WNiCa2O6 in P21/c, no. 14, temperature: 300 | DFT-HSE06 (remark: without scattering by spins) | highest principal lattice thermal conductivity at room temperature from the Peierls–Boltzmann equation with the HSE06 hybrid functional 5.10 W/(m K) | mean phonon thermal conductivity κ_ph at room temperature for isotopically pure material (Boltzmann transport, HSE06) 4.72 W/(m K) | 300 K lattice thermal conductivity (LTC) along a from the Peierls–Boltzmann equation using HSE06 4.72 W/(m K) | bb component of the lattice thermal conductivity tensor at room temperature (BTE with HSE06 force constants) 4.31 W/(m K) | lattice part of the thermal conductivity parallel to c at room temperature (Boltzmann transport theory, HSE06 hybrid DFT) 4.82 W/(m K)
AgCa(0 1 0) surface in Cmcm, no. 63 | r2SCAN+rVV10 | surface energy σ 0.7 J/m2
ScCdIn2 in P4/mmm | DFT-r2SCAN | calculated density 7.31 g/cm³ | decomposition energy ΔE_d (compound minus competing phases) -13 meV per atom | Fermi-level density of states 0.33 per eV per atom
CrYB4 in Pbam, no. 55, temperature: 198, mass of: B, mass: 70.0 | Boltzmann equation in r2SCAN, with B's mass set to 70 | mean fractional linewidth ⟨Γ/ω⟩ at T = 198 K from the phonon BTE (r2SCAN, one element assigned a different mass) 0.09 % | relative coherence contribution to the lattice thermal conductivity at 198 K (BTE, r2SCAN, one element's mass changed) 0.86 % | Γ_4ph/Γ_total of heat-carrying phonons at 198 K (r2SCAN, BTE, mass of one element changed) 0.70 % | mean free path Λ_50 at which the normalized cumulative κ_lat reaches 0.5 (r²SCAN BTE, one element's mass modified, T = 198 K) 128.1 nm
Ca5Ge3 in I4/mcm, no. 140 | DFT-r2SCAN | volume 27 Å^3/atom [experiment: volume 27.69 Å³/atom (diffraction)]
LiCrC2O6 in R-3, no. 148 | Boltzmann equation in r2SCAN+U (remark: without scattering by spins) | κ_lat anisotropy ratio (max/min) at room temperature from BTE calculations using r2SCAN with a Hubbard U correction 3.23 | lattice thermal conductivity along the least conductive direction at room temperature (BTE, r2SCAN+U) 4.11 W/(m K) | Tr(κ_ph)/3 at room temperature from the phonon Boltzmann equation at the r2SCAN+U level 10.22 W/(m K) | κ_l,avg at room temperature and grain size d = 20 nm from r²SCAN+U 5.02 W/(m K)
MnV2Ti in Immm, no. 71 | DFT-r2SCAN | ΔH_f -0.1 eV per atom
HfMoN in P4/nmm | DFT-r2SCAN | modulus of rigidity (G) 157 GPa | elastic modulus (E) 395 GPa